With SCAN, we obtain for lillianite (Bi$_2$Pb$_3$S$_6$) a lattice constant a of 4.102 Å, a cell length b of 13.490 Å and a lattice parameter c of 20.767 Å. Experiment gives it a = 4.09, b = 13.58, c = 20.51 Å (diffraction, on the paper's own axes). Calculations on CrC$_6$O$_6$ (#62) with BLYP (remark: it relaxed far from the starting structure) yield a lattice constant a of 18.226 Å, a cell length b of 15.785 Å and a lattice parameter c of 9.499 Å. Measurements on it find a = 11.769, b = 11.092, c = 6.332 Å (diffraction, on the paper's own axes).